1. RbO4I (F-43m): AM05 (remark: doubtful) m_h* (harmonic average over directions) 2.565 m_0
2. NaSnP (P4/nmm): MACE-MPA-0 (machine-learned potential) lowest zone-center optical phonon frequency (negative if imaginary) -46.78 1/cm
3. Al5As3Sb2 (R3m): MACE-MPA-0+D3(BJ) (machine-learned potential) c44 26.26 GPa
4. CoNiSi4 (R-3m), +1.5% strain applied along the [0001] axis: DFT (PBEsol) atomic volume 13 Å³/atom
5. MgP2SnS6, 2D sheet: DFT-LDA E_vac − E_VBM 5.8 eV
6. ZrSiC2 (P3m1), under biaxial strain of -0.8% in the (0001) plane: r2SCAN meta-GGA lowest zone-center optical phonon frequency (negative if imaginary) -35.94 1/cm
7. TiCSi2O8 (C2): MACE-MPA-0 (machine-learned potential) lowest zone-center optical phonon frequency (negative if imaginary) 72.71 1/cm
8. Si2GeSn (P3m1): GFN1-xTB (tight binding) atomic volume 25 Å³/atom
9. Cs4BiTaCl12 (R-3m): PW91 m_h* (harmonic average over directions) 3.372 m_0
10. TiNbC2 (R-3m): PET-OMat-S (machine-learned potential) atomic volume 11 Å³/atom
11. MoCoSi (P-62m), +0.75% uniaxial strain along [11-20]: DFT (PBE) mean transverse strain ε_trans -0.234 %
12. PdAu (R-3m), under biaxial strain of +0.8% in the (0001) plane: r2SCAN meta-GGA electronic density of states near the Fermi level (within about 0.2 eV) 0.581 states/eV per atom, mean Fermi velocity ⟨v_F⟩ 5.377 10⁵ m/s, strain energy E_s 1.493 meV per atom, average in-plane stress (σ_xx + σ_yy)/2 (tensile > 0) 1.800 GPa
13. SnTeO4 (Pnma): MACE-MPA-0 (machine-learned potential) (remark: without LO-TO splitting) highest optical phonon frequency at Γ 755 1/cm
14. Sr2ZrSnO6 (I4/m): DFT-LDA lowest zone-center optical phonon frequency (negative if imaginary) -73.91 1/cm
15. cesium manganese triiodide (CsMnI3) (P6_3/mmc), under biaxial strain of +3% in the (0001) plane: DFT (PBEsol) computed E_g 1.8 eV
16. CoNiGeSi (Pmmm), at 6 GPa: DFT (PBEsol) atomic volume 11 Å³/atom
17. ordered Mg0.5Cd0.5C6 (P6/mmm): revTPSS (remark: doubtful) electronic density of states near the Fermi level (within about 0.4 eV) 0.137 states/eV per atom
18. TiVO4 (I-4m2), shear strain of +6.75% between the [110] and [001] directions: DFT (PBE) electronic density of states near the Fermi level (within about 0.2 eV) 0.542 states/eV per atom, spin polarization around the Fermi energy 96.24 %, largest atomic spin magnetic moment 0.767 μB, strain energy E_s 8.137 meV per atom, σ_shear 3.458 GPa
19. chromium diselenide (CrSe2) (P6_3/mmc), under biaxial strain of -1% in the (0001) plane: PBE0 computed direct gap E_g,dir 1.976 eV [lab value: CrSe2 (1H (trigonal prismatic) monolayer, P63/mmc): band gap = 0.75 eV (monolayer, film, nanostructure, scanning tunneling spectroscopy)]
20. CSiO4 (P321): r2SCAN meta-GGA computed E_g 6.5 eV
21. FeAlF5 (Immm): DFT (PBEsol) largest atomic spin magnetic moment 3.563 μB
22. ordered AlP0.6As0.4 (R3m), +1% strain applied along the [0001] axis: DFT (PBE) mean transverse strain ε_trans -0.196 %
23. PbSi2C3 (I-4m2): GW (G₀W₀@PBE) computed E_g 1.5 eV
24. Cr3Pb (Pm-3n): LAK (remark: doubtful) computed E_g 0.0 eV